PdZnF$_{6}$ (palladium zinc fluoride) (space group R$\bar{3}$, No. 148); DFT (LDA); average volume per atom: 11.3 Å^3/atom [lab value: volume 12.10 Å³/atom (diffraction)]
Pd-Au-Cu compound PdAuCu$_{6}$ (space group Fm$\bar{3}$m, No. 225); PET-OMAD-S (machine-learned potential); average volume per atom: 12.5 Å^3/atom